Calculated properties

Task: estimate the DFT-PBEsol result for Pt2SiO4 (Fd-3m).
Answer: density 10.13 g/cm³, mean distance to the nearest neighbour 1.835 Å, lattice constant a 8.584 Å and mean distance from the Pt site to its 6 nearest neighbours 2.265 Å

Task: estimate the DFT-PBEsol result for L1₁-ordered PtCu (at 12 GPa).
Answer: lattice constant a 2.657 Å, lattice constant c 12.55 Å, density 16.79 g/cm³, mean distance to the nearest neighbour 2.594 Å, shortest distance from Pt to its first shell of neighbours 2.594 Å and longest distance from Pt to its first shell of neighbours 2.657 Å
In the lab, PtCu (L1_1 (rhombohedral, ordered), R-3m) at ambient pressure shows a = 2.7, c = 12.9 Å. In the lab, PtCu (rhombohedral mineral, R-3m) at ambient pressure shows a density of 15.63 g/cm³ (calculated from X-ray cell).

Task: estimate the r²SCAN+D3(BJ) result for Ta2TiMoS8 (Pmm2) (+0.5% biaxial strain in the (010) plane).
Answer: density of states within about 0.4 eV of the Fermi level 0.565 states/eV per atom, energy relative to the unstrained cell 0.635 meV/atom and mean in-plane stress, positive in tension 1.258 GPa

Q: What does DFT (LDA) give for a sheet of GeSnSe4?
A: The lattice constant a is 3.659 Å, the lattice constant b is 6.330 Å, the mean distance to the nearest neighbour is 2.569 Å, the height between the outermost atoms is 3.103 Å, the shortest distance from Sn to its first shell of neighbours is 2.662 Å and the longest distance from Sn to its first shell of neighbours is 2.670 Å.

Task: estimate the DFT-PBEsol result for ZrSi3O8 (Cmmm).
Answer: density 4.646 g/cm³, mean distance to the nearest neighbour 1.813 Å, lattice constant a 6.023 Å, lattice constant b 6.300 Å, lattice constant c 5.718 Å and mean distance from the Zr site to its 6 nearest neighbours 2.035 Å

Q: What does DFT-PBE give for a freestanding sheet of ZrPtS2Se2 (+3.2% biaxial strain in its plane) (remark: doubtful)?
A: The ionization potential is 6.1 eV.

Q: What does DFT-PBE give for zinc-blende GaP (F-43m)?
A: The volume is 21 Å³/atom.
Measurements on it find a volume of 20.24 Å³/atom (diffraction).

Task: estimate the DFT-PBE result for RbFe2S3 (Cmcm) (-0.8% uniaxial strain along [100]).
Answer: magnetic moment 0.2 μB/atom

Task: estimate the PBEsol+U result for LuZn3PAs2 (P-6m2) (+1% uniaxial strain along [0001]).
Answer: energy relative to the unstrained cell 1.203 meV/atom and uniaxial stress, positive in tension 1.626 GPa

Q: What does LAK give for Sn2GeSi2 (R3m) (+2% biaxial strain in the (0001) plane)?
A: The density of states within about 0.2 eV of the Fermi level is 0.021 states/eV per atom.

Q: What does MACE-MPA-0 (machine-learned potential) give for CdSnO3 (Cm) (+2% biaxial strain in the (100) plane, other dimensions held)?
A: The energy relative to the unstrained cell is 11.19 meV/atom and the mean in-plane stress, positive in tension is 6.451 GPa.

Q: What does PET-OMat-S (machine-learned potential) give for wurtzite GaN (P63mc) (+1.5% biaxial strain in the (0001) plane)?
A: The energy relative to the unstrained cell is 6.697 meV/atom and the mean in-plane stress, positive in tension is 5.887 GPa.

Task: estimate the SevenNet-0 (machine-learned potential) result for GeHf2N4 (R3m).
Answer: shear modulus (Hill average) 39.66 GPa, Young's modulus (Hill average) 111.5 GPa, elastic constant C11 295.3 GPa, elastic constant C12 157.8 GPa, elastic constant C13 141.6 GPa and elastic constant C33 294.1 GPa

Q: What does RPBE give for Ni2AgSn2 (P3m1)?
A: The formation energy is -0.1 eV/atom.

Task: estimate the DFT (LDA) result for 2H-WSe2 (P63/mmc) (at 2 GPa).
Answer: volume 19 Å³/atom
As measured, WSe2 (P63/mmc) at ambient pressure has a volume of 20.26 Å³/atom (diffraction).

Q: What does DFT-r2SCAN give for MoTiTe4 (P4/mmm)?
A: The density of states within about 0.2 eV of the Fermi level is 0.489 states/eV per atom, the spin polarisation near the Fermi level is 33.40 % and the largest spin moment on one atom is 1.856 μB.

Task: estimate the DFT-PBEsol result for B1 AlN (at 10 GPa).
Answer: bulk modulus 304 GPa
As measured, AlN (Fm-3m) at ambient pressure has a bulk modulus of 295 GPa (powder, diamond anvil cell equation of state).

Q: What does DFT-PBEsol give for L10 TiGa (remark: without LO-TO splitting)?
A: The highest zone-center phonon is 273 cm-1.

Q: What does DFT-PBE give for SiC (R-3m)?
A: The volume is 11 Å³/atom.
When SiC (R3m) is measured, the volume is 10.33 Å³/atom (diffraction).

Task: estimate the DFT-PBEsol result for Bi2FeAlO6 (R3) (+2.25% shear strain between [0001] and [11-20]).
Answer: largest spin moment on one atom 3.949 μB, energy relative to the unstrained cell 0.894 meV/atom and shear stress 1.122 GPa

Q: What does DFT-PBEsol give for VFeB8 (P2/m)?
A: The density is 4.376 g/cm³, the mean distance to the nearest neighbour is 1.792 Å, the lattice constant a is 4.640 Å, the lattice constant b is 2.923 Å, the lattice constant c is 5.408 Å and the β of the conventional cell is 90.06 °.

Task: estimate the WC result for CoAg (R-3m) (spins alternating (10-11) planes).
Answer: density of states within about 0.4 eV of the Fermi level 1.541 states/eV per atom, largest spin moment on one atom 1.564 μB and energy relative to the ferromagnetic start 182.9 meV per Co atom

Task: estimate the DFT-PBEsol result for GaTa (Cmmm).
Answer: volume 16 Å³/atom

Q: What does PET-OMat-S (machine-learned potential) give for Cu3CS (Amm2)?
A: The lowest optical phonon at the zone centre (negative if imaginary) is 60.82 cm⁻¹.

Task: estimate the PBE+D2 result for BN (P-6m2) (remark: without LO-TO splitting).
Answer: highest zone-center phonon 1362 cm-1
Measurements on BN (hexagonal, AA' stacking, P63/mmc) find a highest zone-centre phonon of 1366 cm⁻¹ (Raman spectroscopy).

Task: estimate the PET-OMAD-S (machine-learned potential) result for MoO3 (Cmcm) (remark: doubtful: it includes the strain energy of another functional's geometry).
Answer: energy relative to the P21/c structure 49.70 meV/atom

Q: What does DFT-PBE give for In2GaAlO6 (Cm) (+2% biaxial strain in the (001) plane)?
A: The longest distance from O to its first shell of neighbours is 2.248 Å and the strain normal to the (001) plane is -1.251 %.

Task: estimate the DFT (LDA) result for AgAl4 (I4/mmm) (on the lattice of CuAl4).
Answer: density of states within about 0.2 eV of the Fermi level 0.308 states/eV per atom

Q: What does DFT-PBE give for ordered Sn0.5Ge0.25Si0.25 (P3m1) (at 3 GPa) (remark: without LO-TO splitting)?
A: The highest zone-center phonon is 345 cm-1.

Q: What does PET-OMAD-S+D3(BJ) (machine-learned potential) give for ordered In0.75Al0.25N (Pmm2)?
A: The volume is 14 Å³/atom.

Task: estimate the DFT-PBE result for In5GaAs6 (Pm) (+0.75% biaxial strain in the (010) plane).
Answer: volume 29 Å³/atom

Q: What does MACE-MPA-0 (machine-learned potential) give for LaC2 (I4/mmm) (on the lattice of YC2)?
A: The lowest optical phonon at the zone centre (negative if imaginary) is 299.9 cm⁻¹.